DFT results

When MoTaGeSi3 in Amm2 (-0.75% (001) biaxial strain) is calculated with DFT-PBE, the density of states within about 0.2 eV of the Fermi energy is 0.265 states/eV per atom.
We ran SCAN on Pt6GeSi2 in P-6 (-2% uniaxial strain along [0001]) and found that its density of states within about 0.2 eV of the Fermi energy is 0.189 states/eV per atom.
When Ni2Fe2O in Cmmm (-1.5% uniaxial strain parallel to [001]) is calculated with DFT-PBEsol, the density of states within about 0.2 eV of the Fermi energy is 0.674 states/eV per atom, the spin polarization near EF is -46.52 %, the largest local spin magnetic moment μ_spin is 2.876 μ_B, the energy difference ΔE with respect to the unstrained lattice is 1.792 meV/atom and the axial stress under uniaxial loading (tensile positive) is -3.571 GPa.
When GaAuSbCl in R3m (at 1.5 GPa) is calculated with DFT-PBE, the density of states within about 0.2 eV of the Fermi energy is 0.512 states/eV per atom and the average vF is 5.324 10⁵ m/s.
When PbGeSi4 in P3m1 is calculated with rSCAN (remark: doubtful), the density of states within about 0.2 eV of the Fermi energy is 0.065 states/eV per atom.
We ran r2SCAN+D3(BJ) on LiSb2 in Cmcm and found that its density of states within about 0.2 eV of the Fermi energy is 0.332 states/eV per atom.
When ZrN in P6_3/mmc (under biaxial strain of -4.5% in the (0001) plane, other dimensions fixed) is calculated with DFT-PBEsol, the density of states within about 0.2 eV of the Fermi energy is 0.275 states/eV per atom, the energy difference ΔE with respect to the unstrained lattice is 107.5 meV/atom and the mean in-plane normal stress in the tension-positive convention is -35.15 GPa.
When a freestanding sheet of Fe2AsI (uniaxially strained in-plane by +0.5%, normal to a shortest lattice vector) is calculated with DFT-PBE, the density of states within about 0.2 eV of the Fermi energy is 0.598 states/eV per atom, the spin polarization near EF is -9.05 %, the largest local spin magnetic moment μ_spin is 2.501 μ_B, the energy difference ΔE with respect to the unstrained lattice is 0.066 meV/atom and the σ2D (uniaxial, tensile positive) is 0.168 N/m.
When Cu3Ba2As2O2 in I4/mmm is calculated with DFT-PBE (remark: doubtful), the density of states within about 0.2 eV of the Fermi energy is 0.475 states/eV per atom.
When WAs2 in I4/mmm is calculated with LDA (VWN), the density of states within about 0.2 eV of the Fermi energy is 0.651 states/eV per atom and the average vF is 5.684 10⁵ m/s.
We ran DFT-PBE on a freestanding sheet of FeCr2InO4Br4 (constrained to the InCr2FeO4Cl4 lattice) and found that its density of states within about 0.2 eV of the Fermi energy is 0.372 states/eV per atom, its spin polarization near EF is -15.27 % and its largest local spin magnetic moment μ_spin is 3.630 μ_B.
When HfCoNiSi2 in I-4m2 is calculated with DFT-PBE, the density of states within about 0.2 eV of the Fermi energy is 0.515 states/eV per atom, the spin polarization near EF is 1.86 % and the largest local spin magnetic moment μ_spin is 0.643 μ_B.
We ran DFT (LDA) on Pt2Co2SiGe in P-6m2 and found that its density of states within about 0.2 eV of the Fermi energy is 0.732 states/eV per atom, its spin polarization near EF is -11.00 % and its largest local spin magnetic moment μ_spin is 0.364 μ_B.
When ZrHf2 in P-3m1 (at 1 GPa) is calculated with DFT-PBEsol, the density of states within about 0.2 eV of the Fermi energy is 0.868 states/eV per atom.
When CuTi in Amm2 (-3% uniaxial strain parallel to [100]) is calculated with DFT-r2SCAN, the density of states within about 0.2 eV of the Fermi energy is 0.946 states/eV per atom, the energy difference ΔE with respect to the unstrained lattice is 4.854 meV/atom and the axial stress under uniaxial loading (tensile positive) is -3.496 GPa.
We ran DFT-PBEsol on AlBNSb in P3m1 and found that its density of states within about 0.2 eV of the Fermi energy is 0.113 states/eV per atom.
When Ti3AlN4 in C2/m (on the lattice of Sc3AlN4) is calculated with DFT-PBE, the density of states within about 0.2 eV of the Fermi energy is 0.487 states/eV per atom.
We ran optB86b-vdW on Sc4Al3Ru in Im-3m and found that its density of states within about 0.2 eV of the Fermi energy is 0.608 states/eV per atom, its arithmetic mean of the Voigt and Reuss shear moduli is 56.56 GPa, its Young's modulus (Voigt–Reuss–Hill average) is 142.2 GPa, its elastic stiffness coefficient c11 is 131.8 GPa, its elastic stiffness coefficient c12 is 80.45 GPa and its elastic stiffness coefficient c44 is 95.25 GPa.
We ran DFT-r2SCAN on AlNi2As in Pmn2_1 (+1.6% (001) biaxial strain) and found that its density of states within about 0.2 eV of the Fermi energy is 0.298 states/eV per atom.
When ReSSe in P-3m1 (+2% (0001) biaxial strain) is calculated with DFT (LDA), the density of states within about 0.2 eV of the Fermi energy is 0.692 states/eV per atom.
We ran r2SCAN+rVV10 on body-centered cubic Mo (at 20 GPa) and found that its density of states within about 0.2 eV of the Fermi energy is 0.545 states/eV per atom, its average vF is 8.909 10⁵ m/s, its ħω_p (directional average) is 9.386 eV and its ρ × λ (directional average) is 5.699 10⁻¹⁶ Ω m². In experiments on Mo (Im-3m), the product of resistivity and mean free path is 6.2 10⁻¹⁶ Ω m² (film, 295 K, by Fuchs' model, Fuchs-Sondheimer fit of resistivity against thickness). In experiments on Mo (Im-3m) at ambient pressure, the plasma energy is 7.46 eV (by Drude fit to optical constants).
When CuSbF4 in Cmmm (at 12 GPa) is calculated with revTPSS (remark: doubtful), the density of states within about 0.2 eV of the Fermi energy is 0.450 states/eV per atom.
When ZrCo2Si2 in I4/mmm (+1% (001) biaxial strain) is calculated with DFT-r2SCAN, the density of states within about 0.2 eV of the Fermi energy is 0.468 states/eV per atom.
When Zr2Hf3C2N3 in R3m (under biaxial strain of +1.6% in the (0001) plane, other dimensions fixed) is calculated with DFT-PBE, the density of states within about 0.2 eV of the Fermi energy is 0.246 states/eV per atom, the energy difference ΔE with respect to the unstrained lattice is 11.14 meV/atom and the mean in-plane normal stress in the tension-positive convention is 8.996 GPa.
When BiNbBaNaO6 in F-43m (at 4 GPa) is calculated with DFT-r2SCAN, the density of states within about 0.2 eV of the Fermi energy is 0.166 states/eV per atom.
We ran DFT-PBE on Co2Ru in P-3m1 (constrained to the FeCo2 lattice) and found that its density of states within about 0.2 eV of the Fermi energy is 1.321 states/eV per atom, its average vF is 3.526 10⁵ m/s, its spin polarization near EF is -14.90 % and its largest local spin magnetic moment μ_spin is 1.208 μ_B.
When a freestanding sheet of SnPbGeSe4 is calculated with WC, the density of states within about 0.2 eV of the Fermi energy is 0.381 states/eV per atom.
When PbLi3 in Fm-3m is calculated with DFT-PBE, the density of states within about 0.2 eV of the Fermi energy is 0.329 states/eV per atom and the average vF is 8.206 10⁵ m/s.
We ran DFT-r2SCAN on CaF2-type NiSi2 (at 8 GPa) and found that its density of states within about 0.2 eV of the Fermi energy is 0.262 states/eV per atom and its average vF is 6.538 10⁵ m/s.
When BiRuSr2O6 in P4/mmm (constrained to the Sr2RuNbO6 lattice) is calculated with DFT-PBE, the density of states within about 0.2 eV of the Fermi energy is 0.335 states/eV per atom and the largest local spin magnetic moment μ_spin is 1.228 μ_B.
We ran DFT-PBEsol on CoP in Pnma and found that its density of states within about 0.2 eV of the Fermi energy is 0.511 states/eV per atom.
We ran DFT-PBEsol on rock-salt TiN in Fm-3m and found that its density of states within about 0.2 eV of the Fermi energy is 0.398 states/eV per atom and its average vF is 7.423 10⁵ m/s.